First-principles data

AuCuSn8 (C222), -2.4% biaxial strain in the (100) plane; DFT (PBE); a-axis lattice constant: 6.777 angstrom; b: 11.44 angstrom; length of lattice vector c: 6.375 angstrom; theoretical density: 8.129 g/cm^3; mean nearest-neighbour (NN) spacing: 2.802 angstrom; minimum distance from Cu to its nearest neighbors: 2.762 angstrom
GeSnSSe (R3m, #160); PBE0 (remark: doubtful: the step to a band edge, which was taken from another method's bands, may not hold here); theoretical band gap: 0.40 eV
TiMoCN (Cm, #8); SCAN; D(E) averaged from about 0.4 eV below to about 0.4 eV above EF: 0.369 states/eV per atom
ordered Ge₀.₅Si₀.₅O₂ (Pc, #7), (001)-plane biaxial strain: +3%; DFT (LDA); a-axis lattice constant: 5.125 angstrom; b: 5.185 angstrom; length of lattice vector c: 8.583 angstrom; theoretical density: 2.986 g/cm^3; mean nearest-neighbour (NN) spacing: 1.640 angstrom; minimum distance from Si to its nearest neighbors: 1.622 angstrom
ordered AlSe₀.₇₅S₀.₂₅ (P3m1, #156), (0001)-plane biaxial strain: -0.5%; PET-OMAD-S+D3(BJ) (machine-learned potential); lowest optical-branch frequency at the BZ center (negative for an imaginary mode): 30.50 cm⁻¹
ScIn3O6 (P-3m1); DFT (PBE); theoretical band gap: 1.31 eV
K₂TaNbO₆ (R3m, #160), (0001)-plane biaxial strain: -2.25%; rev-vdW-DF2; energy relative to the unstrained structure: 14.22 meV/atom; avg. in-plane stress (+ = tension): -7.716 GPa
ordered MoSe₀.₂₅Te₁.₇₅ (P3m1, #156); DFT (PBEsol) (remark: doubtful: it includes the strain energy of another functional's geometry); ΔEf: -0.29 eV atom⁻¹
cubic VC; SevenNet-0 (machine-learned potential); volume: 9.0 A^3/atom [measured: volume = 9.14 Å³/atom (diffraction)]
PdAu4Cu3Sn4 (C2/m), at 3 GPa; DFT (r2SCAN); a-axis lattice constant: 5.741 angstrom; b: 12.97 angstrom; length of lattice vector c: 5.755 angstrom; theoretical density: 12.11 g/cm^3; mean nearest-neighbour (NN) spacing: 2.683 angstrom; minimum distance from Au to its nearest neighbors: 2.641 angstrom
K₂CdHgCl₆ (P4/mmm, #123), at 3 gigapascals; r2SCAN+rVV10; theoretical band gap: 0.48 eV
MgSnO₃ (Pnma, #62); DFT (r2SCAN); theoretical density: 5.774 g/cm^3; mean nearest-neighbour (NN) spacing: 2.034 angstrom; a-axis lattice constant: 5.397 angstrom; b: 7.737 angstrom; length of lattice vector c: 5.263 angstrom; average nearest-neighbor distance at the 8-coordinate Mg site: 2.385 angstrom
Hf₂WMoSi₈ (Cmm2, #35); DFT (r2SCAN); volume: 14.7 A^3/atom
Sr₂TlAsI₂ (P-6m2, #187); DFT (PBE); bulk elastic modulus: 23 GPa
CaF2 (Fm-3m), +1% biaxial strain in the (001) plane; PW91; conduction-band effective mass: 0.55 m₀
ordered InP₀.₂₅As₀.₇₅ (Pmm2, #25), +2.4% biaxial strain in (001), no Poisson relaxation; vdW-DF-cx; energy relative to the unstrained structure: 11.55 meV/atom; avg. in-plane stress (+ = tension): 2.568 GPa